First-principles data

| Formula | Space group | Case | Theory | Remark | Result | experiment |
|---|---|---|---|---|---|---|
| GaTlAs2 | P4/mmm | - | DFT (PBEsol) | - | mass per unit volume 7.993 g/cm3; mean nearest-neighbor separation 2.770 Å; unit cell dimension a 3.619 Å; lattice constant c 6.724 Å; average of the 13 shortest interatomic distances from the As site 3.201 Å | - |
| MoWSe4 | P-6m2 | +2.4% biaxial strain in the (0001) plane | GFN1-xTB (tight binding) | - | calculated smallest valence-to-conduction band gap at the same k-point 1.071 eV | unstrained MoWSe4 (alloy, P63/mmc): smallest direct gap = 1.56 eV (optical absorption at room temperature) |
| Ge2SeTe | - | 2D form, +6% biaxial strain in its plane | rev-vdW-DF2 | - | average electron effective mass 0.34 m0 | - |
| InGaPAs | P3m1 | - | DFT (PBE) | - | calculated energy gap 0.39 eV | - |
| Hf3N2O3 | Cmcm | -1.5% uniaxial strain along [100] | DFT (PBEsol) | - | directionally averaged hole effective mass (harmonic mean) 0.848 m0; total energy per atom referenced to zero strain 2.303 meV/atom; σ (uniaxial, tension positive) -3.528 GPa | - |
| CoIrRu | Imm2 | - | PET-OMat-S (machine-learned potential) | - | formation energy 0.03 eV per atom | - |
| Bi3SbTe6 | - | 2D form, +2% biaxial strain in its plane | HSE06@PBE | - | ionisation energy 5.54 eV | - |
| AlMo4Mg | C2/m | - | r2SCAN meta-GGA | - | formation energy 0.07 eV per atom | - |
| ReV3S8 | P-6m2 | at 0.5 GPa | PBE+D3(BJ) | - | net spin moment 0.18 μ_B/atom | - |
| SnGe4SeTe4 | R3m | -1.2% biaxial strain in the (0001) plane | rVV10 | doubtful | average electron effective mass 0.23 m0 | - |
| Ti2La3N3O4 | I-4m2 | -0.5% uniaxial strain along [001] | DFT (PBEsol) | - | average electron effective mass 0.43 m0 | - |
| Ga5B2N7 | R3m | - | PET-OMat-S (machine-learned potential) | - | GH 38.80 GPa; Young's modulus (Voigt–Reuss–Hill average) 109.2 GPa; c11 234.5 GPa; c12 231.6 GPa; c13 91.47 GPa; c33 492.5 GPa | - |